DFT results

| formula | space group | system | method | remark | result | lab value |
|---|---|---|---|---|---|---|
| (1 1 0)-oriented InSb surface | - | slab thickness = 11.5 Å | LAK | - | ionization potential (IP) 4.7 eV | ionisation energy 4.77 eV (single crystal, (110) face, 300 K, p-type, 5e14 cm-3, photoelectric emission) |
| (11-20)-oriented ordered Mg0.2Zn0.8Te surface | R3m, rhombohedral | slab thickness = 4.4 Å | GGA-PBE | - | average nearest-neighbour interatomic distance 2.613 Å; film thickness measured between the outermost atomic centers 2.937 Å; separation of the closest pair of atoms 2.592 Å | - |
| ordered FeSi0.75Ge0.25 | R3, rhombohedral | neutral Si antisite on the Fe site (next to 6 Fe, 1 Ge and 6 Si), 32 atoms/cell | r2SCAN+rVV10 | doubtful: the moment doesn't fit the electron count, so bands are partly filled on this k-mesh | theoretical gap between the highest occupied and lowest unoccupied levels 0.000 eV | - |
| (1 1 0)-oriented B1 AlN surface | - | slab thickness = 7.2 Å | GGA-PBEsol | - | specific surface energy 3.4 J m-2 | - |
| MgS | P63mc, hexagonal | Ag dopant on a Mg site (site 1 of 2), 1 in every 16 substituted | r2SCAN+rVV10 | - | net spin magnetization integrated over the cell 1 μB; maximum local spin moment 0.215 μB | - |
| CdI2-type SnSe2 | - | ultrathin sheet, thickness of 4 layers | HSEsol | - | theoretical minimum direct band gap 1.474 eV | bulk SnSe2 (CdI2 type, P-3m1): smallest direct gap 1.62 eV (single crystal, 300 K, forbidden direct transitions, optical absorption edge) |
| WMoSSe3 | Pmn21, orthorhombic | ultrathin sheet, thickness of 2 layers | PBE+D3(BJ) | - | direction-averaged hole mass m_h (harmonic mean) 1.224 m₀ | - |
| hexagonal La2O3 | P-3m1 | neutral La interstitial, 30-atom cell | PBE0 | doubtful | net spin magnetization integrated over the cell 0.000 μB; maximum local spin moment 0.000 μB | - |
| InCuGa2O4 | P-6m2, hexagonal | - | GGA-PBEsol | - | lattice constant a 2.985 Å; unit cell dimension c 12.25 Å | - |
| (0 0 1)-oriented rock salt YN surface | Fm-3m, cubic | slab thickness = 12.3 Å | PW91 | - | theoretical minimum direct band gap 0.250 eV | bulk YN (Fm-3m): smallest direct gap 1.45 eV (powder, optical absorption edge) |
| ordered Ge0.8125Si0.1875 | Cm, monoclinic | neutral Si vacancy (site 3 of 3), in the germanium-rich limit, using a cell of 32 atoms | r2SCAN meta-GGA | doubtful: it includes the strain energy of another functional's geometry | ΔE_f 3.0 eV | - |
| D022 ZrAl3 | - | - | r2SCAN meta-GGA | - | electronic DOS in a window of about ±0.2 eV centered on the Fermi energy 0.320 states/eV per atom; average electron speed at the Fermi level 6.413 10⁵ m/s | - |
| MgInAlO4 | R3m, rhombohedral | - | GGA-PBEsol | - | electron effective mass m* 0.30 m₀ | - |
| ordered Hf0.75Zr0.25N | Imm2, orthorhombic | - | r2SCAN meta-GGA | doubtful: it includes the strain energy of another functional's geometry | formation energy per atom -1.9 eV atom⁻¹ | - |
| CdO | Fm-3m | P substituting for O, 1 in 16 | HSEsol | - | theoretical largest E_g near the Fermi energy 0.292 eV; theoretical gap between the highest occupied and lowest unoccupied levels 0.000 eV | undoped CdO (Fm-3m): optical gap 2.5 eV |
| (1 1 0)-oriented GaP surface | - | slab thickness = 9.6 Å | PBEsol+D3 | - | specific surface energy 1.1 J m-2 | surface energy 1.9 J/m² (zinc-blende, (110) face) |
| β-Si3N4 | P63/m, hexagonal | neutral N vacancy (site 2 of 2), in the nitrogen-rich limit, using a cell of 28 atoms | PET-OMat-S (machine-learned potential) | - | ΔE_f 5.0 eV | - |
| PtNiAl2 | I4/mmm, tetragonal | - | GGA-PBEsol | - | electronic DOS in a window of about ±0.2 eV centered on the Fermi energy 0.413 states/eV per atom | - |
| (1 1 0)-oriented anatase TiO2 surface | - | slab thickness = 8.0 Å | PBE+U | - | ionization potential (IP) 6.9 eV | TiO2 (anatase, I41/amd): ionisation energy 7.3 eV (valence band maximum relative to vacuum) |
| (10-10)-oriented WN surface | P63mc, hexagonal | slab thickness = 5.1 Å | GGA-PBE | - | average nearest-neighbour interatomic distance 1.919 Å; film thickness measured between the outermost atomic centers 3.452 Å; separation of the closest pair of atoms 1.919 Å | - |
| (1 0 0)-oriented monoclinic AlNbO4 surface | - | slab thickness = 17.5 Å | GGA-PBE | - | theoretical VBM–CBM gap 3.2 eV | - |
| Ta2C | - | (10-10)-cut slab, thickness of about 8 Å, with substitution of the outermost Ta by V | GGA-PBEsol | - | electron work function 3.4 eV | - |
| (0 0 1)-oriented HfNbO4 surface | I41/a, tetragonal | slab thickness = 7.8 Å | GGA-PBE | - | electronic DOS in a window of about ±0.2 eV centered on the Fermi energy 0.858 states/eV per atom | - |
| (1 0 0)-oriented KAg2SbTe4 surface | I-42m, tetragonal | slab thickness = 7.3 Å | GGA-PBEsol | - | specific surface energy 0.2 J m-2 | - |
| Ti2NiPtSi2 | P-4m2, tetragonal | - | GGA-PBE | - | crystal density 7.111 g/cm^3; average nearest-neighbour interatomic distance 2.450 Å; average bond length from Ni to its 8 closest atoms 2.441 Å; average bond length from Pt to its 8 closest atoms 2.535 Å | - |
| HfZr2NbO8 | Cmm2, orthorhombic | - | GGA-PBEsol | - | V/N 12 Å³ per atom | - |
| TaNbO5 | Pmm2 | neutral Cu interstitial, 28-atom cell, from the pure elements | PET-OMat-S (machine-learned potential) | - | ΔE_f 1.5 eV | - |
| (11-20)-oriented AgCu2 surface | P-3m1, trigonal | slab thickness = 6.7 Å | r2SCAN meta-GGA | - | average nearest-neighbour interatomic distance 2.495 Å; film thickness measured between the outermost atomic centers 5.726 Å; separation of the closest pair of atoms 2.410 Å | - |
| Sc2In2AlGaN6 | Pm, monoclinic | - | GGA-PBE | doubtful | electron effective mass m* 0.46 m₀ | - |
| ilmenite ZnSnO3 | - | Cu dopant on a Zn site, 1 in every 8 substituted | GGA-PBEsol | - | theoretical largest E_g near the Fermi energy 0.570 eV; theoretical gap between the highest occupied and lowest unoccupied levels 0.000 eV | undoped ZnSnO3 (R-3): band gap 3.7 eV (powder, optical absorption) |
| (0 0 1)-oriented CoWP surface | Pnma, orthorhombic | slab thickness = 6.7 Å | r2SCAN+SOC | - | electronic DOS in a window of about ±0.2 eV centered on the Fermi energy 0.592 states/eV per atom | - |
| zinc blende Sn0.5Si0.5 | - | - | GGA-PBEsol | - | V/N 27 Å³ per atom | - |